{"compound": "triclinic C18H14N4O2", "space_group": "No. 2", "method": "r2SCAN+rVV10", "volume [Å³/atom]": 9.0, "expt.": "volume = 9.73 Å³/atom (298 K, diffraction)"}
{"compound": "Ta2VGa2", "space_group": "P4/mbm", "method": "r2SCAN", "volume [Å³/atom]": 15.7}
{"compound": "TbPt2In", "space_group": "P63/mmc", "method": "r2SCAN", "volume [Å³/atom]": 20.2}
{"compound": "trigonal LiBaTmCl6", "space_group": "No. 163", "method": "r2SCAN+rVV10", "volume [Å³/atom]": 28.2}
{"compound": "Pd4Zn5Al", "space_group": "C2/m", "method": "r2SCAN", "volume [Å³/atom]": 14.0}
{"compound": "TaMoAs4", "space_group": "Cm", "method": "r2SCAN", "volume [Å³/atom]": 17.6}
{"compound": "trigonal PbSnTeO6", "space_group": "No. 163", "method": "r2SCAN", "volume [Å³/atom]": 14.8}
{"compound": "Ta4NbRh", "space_group": "Cmmm", "method": "r2SCAN", "volume [Å³/atom]": 17.1}
{"compound": "tetragonal RuPdPt2", "space_group": "No. 123", "method": "r2SCAN", "volume [Å³/atom]": 14.7}
{"compound": "monoclinic Cs4Sb2Se5", "space_group": "No. 8", "method": "r2SCAN+rVV10", "volume [Å³/atom]": 42.2}
{"compound": "monoclinic NaLiZn3O4", "space_group": "No. 8", "method": "r2SCAN", "volume [Å³/atom]": 11.4}
{"compound": "triclinic C28H34N8O8S2", "space_group": "No. 2", "method": "r2SCAN+rVV10", "volume [Å³/atom]": 9.4}
{"compound": "orthorhombic HfZrSn4", "space_group": "No. 38", "method": "r2SCAN", "volume [Å³/atom]": 22.9}
{"compound": "RbK3Cu2P2", "space_group": "Pm", "method": "r2SCAN+rVV10", "volume [Å³/atom]": 26.2}
{"compound": "triclinic RbAs2S4", "space_group": "No. 2", "method": "r2SCAN+rVV10", "volume [Å³/atom]": 24.9}
{"compound": "tetragonal TiNi14Zn", "space_group": "No. 123", "method": "r2SCAN", "volume [Å³/atom]": 10.9}
{"compound": "monoclinic Ti2NbSe6", "space_group": "No. 12", "method": "r2SCAN+rVV10", "volume [Å³/atom]": 22.6}
{"compound": "triclinic Er2(C2O4)(HPO3)2·4H2O", "space_group": "No. 2", "method": "r2SCAN", "volume [Å³/atom]": 10.1, "expt.": "volume = 10.39 Å³/atom (293 K, diffraction)"}
{"compound": "orthorhombic V2WCr2", "space_group": "No. 63", "method": "r2SCAN", "volume [Å³/atom]": 13.1}
{"compound": "Ca2Pt4AgGa3", "space_group": "P-4m2", "method": "r2SCAN", "volume [Å³/atom]": 18.9}
{"compound": "triclinic In2CrF5", "space_group": "No. 2", "method": "r2SCAN+U", "volume [Å³/atom]": 16.5}
{"compound": "rhombohedral PbBi2Se4", "space_group": "No. 166", "method": "r2SCAN+rVV10", "volume [Å³/atom]": 29.0}
{"compound": "tetragonal HfNi3Pt4", "space_group": "No. 139", "method": "r2SCAN", "volume [Å³/atom]": 14.1}
{"compound": "orthorhombic NaLiTi3O7", "space_group": "No. 69", "method": "r2SCAN", "volume [Å³/atom]": 11.0}
{"compound": "TaPd2Zn", "space_group": "P4/mmm", "method": "r2SCAN", "volume [Å³/atom]": 15.0}
{"compound": "trigonal CaRhTeO6", "space_group": "No. 163", "method": "r2SCAN", "volume [Å³/atom]": 13.0}
{"compound": "triclinic CaAgCu2Cl6", "space_group": "No. 2", "method": "r2SCAN+U", "volume [Å³/atom]": 23.9}
{"compound": "filled skutterudite PrFe4P12", "method": "r2SCAN", "volume [Å³/atom]": 13.9, "expt.": "volume = 14.03 Å³/atom (diffraction)"}
{"compound": "Cs2NpO2F4", "space_group": "C2/m", "method": "r2SCAN", "volume [Å³/atom]": 20.3}
{"compound": "GdY3V4O16", "space_group": "C222", "method": "r2SCAN", "volume [Å³/atom]": 13.4}
{"compound": "K2Np(PO4)2", "space_group": "P-3", "method": "r2SCAN", "volume [Å³/atom]": 16.9}
{"compound": "orthorhombic Mn3Zn10", "space_group": "No. 42", "method": "r2SCAN", "volume [Å³/atom]": 14.2}